With r2SCAN, we obtain for CaK<sub>2</sub>O<sub>4</sub>Zr in C2/m a crystallographic density D<sub>x</sub> of 3.77 g/cm3, an energy relative to competing phases of -14 meV atom⁻¹ and an E<sub>coh</sub> per atom of 5.44 eV per atom.

With r2SCAN, we obtain for Mg<sub>2</sub>PtSi in P6<sub>3</sub>/mmc a ΔH<sub>f</sub> of -0.7 eV per atom.

With r²SCAN+rVV10, we obtain for RbRhAs in P4/nmm a min. plasma freq. over all directions of 1.08 eV, a plasma frequency maximized over polarization directions of 3.45 eV, a root mean square Fermi velocity of 4.12 10⁵ m/s, a ρλ product of 25.6 10⁻¹⁶ Ω m², a ρλ along the best axis of 18.0 10⁻¹⁶ Ω m² and a resistivity times electron mean free path along the axis where the product is largest of 163.8 10⁻¹⁶ Ω m².

Calculations on Na<sub>5</sub>Nb<sub>7</sub>O<sub>24</sub>Sr<sub>4</sub> in R3 with r2SCAN yield a crystallographic density D<sub>x</sub> of 4.88 g/cm3, an energy relative to competing phases of 17 meV atom⁻¹ and an E<sub>coh</sub> per atom of 6.06 eV per atom.

Calculations on Ca<sub>3</sub>K<sub>9</sub>Rh<sub>4</sub>Si<sub>4</sub> in P4/mmm with r2SCAN yield a calculated VBM–CBM gap of 0.0 eV.

Calculations on Be<sub>2</sub>Pd<sub>3</sub>Sr in P6/mmm with PBEsol yield a crystallographic density D<sub>x</sub> of 7.69 g/cm3 and a Fermi-level density of states of 0.29 per eV per atom.

With PBEsol with independent particles and HSE06's gap, at 589 nm, we obtain for Ba<sub>2</sub>O<sub>6</sub>SrU in R-3 (gap: HSE06, wavelength: 589, thickness: 500) a refractive index n (λ = 589 nm) of 2.05 and a Δn at 589 nm of 0.026.

Calculations on F<sub>6</sub>I<sub>3</sub>Ta in C2 with r²SCAN+D4 yield a ΔH<sub>f</sub> of -2.3 eV per atom.

Calculations on NaPtTl in F-43m with r2SCAN yield a crystallographic density D<sub>x</sub> of 9.92 g/cm3, an E<sub>coh</sub> per atom of 3.12 eV per atom and a Fermi-level density of states of 0.381 per eV per atom.

With DD-r²SCANH with spin-orbit coupling, we obtain for HfZrSe4S2 in Pm a calculated VBM–CBM gap of 1.2 eV.

With r2SCAN, we obtain for H<sub>3</sub>HfTi in Cmmm an atomic volume of 9 Å³ per atom.

Calculations on Sr4Al6WO16 in I-4 with r2SCAN yield an atomic volume of 16 Å³ per atom. Experiment gives Sr4Al6WO16 (I-43m) a volume of 15.48 Å³/atom (diffraction).

Calculations on Rb3VO(CO3)(O2)2 in Cm with HSE06 yield a calculated VBM–CBM gap of 4.1 eV.

Calculations on Ir<sub>3</sub>Lu<sub>2</sub>Sc in P4/mmm with r2SCAN yield a magnetic moment of 0.0 μB/atom.

Calculations on C<sub>2</sub>Ti<sub>3</sub> in Immm with PBEsol yield an electron-phonon resistivity at 300 K of 19 μΩ-cm.

Calculations on YCuS2 in P3m1 with r²SCAN+rVV10 yield a magnetic moment of 0.0 μB/atom.

Calculations on scandium diiodide in P-3m1 with PBEsol yield a crystallographic density D<sub>x</sub> of 5.14 g/cm3 and a Fermi-level density of states of 0.72 per eV per atom.

With HSE06, we obtain for Mg(CN)2 in P-43m a calculated VBM–CBM gap of 8.1 eV.

Calculations on MAX-phase niobium gallium carbide with r2SCAN yield a ΔH<sub>f</sub> of -0.6 eV per atom.

Calculations on RbMgAlF6 in Imma with HSE06 yield a calculated VBM–CBM gap of 8.9 eV.

With PBEsol, we obtain for InTe in Fm-3m a logarithmically averaged phonon energy ħω_log of 8.4 meV, a defect-free London length λ<sub>L</sub> of 37 nm, a coherence length ξ of the defect-free superconductor of 561 nm, a relative width of the superconducting gap distribution on the Fermi surface of 29 %, a twice the first moment of the Eliashberg function α²F(ω) of 61 meV² and a pair-breaking current density in the absence of defects of 13 MA/cm².

Calculations on niobium dihydride in P6<sub>3</sub>mc with PBEsol, quasi-harmonic to first order yield a mean linear thermal expansivity at 300 K calculated with the PBEsol functional of 5.3 ppm/°C, a mean linear CTE (300–1000 K, PBEsol) of 8.3 ppm/°C and a PBEsol Grüneisen parameter γ at 300 K of 1.16.

With the Bethe-Salpeter equation (on r²SCAN's bands), we obtain for AsCl<sub>6</sub>Cs<sub>2</sub>K in Fm-3m a S<sub>1</sub> exciton binding energy (BSE) of 1.002 eV, an E(first bright exciton) − E(S<sub>1</sub>) of 0.000 meV, a total oscillator strength of the lowest bright exciton of 2.24 per nm³, a polarization-maximized oscillator strength of the lowest bright excitonic transition of 2.2 per nm³ and a ΔE<sub>ST</sub> of 1104.9 meV.

With r²SCAN+D4, we obtain for BiIBrCl in Pnma a ΔH<sub>f</sub> of -0.8 eV per atom.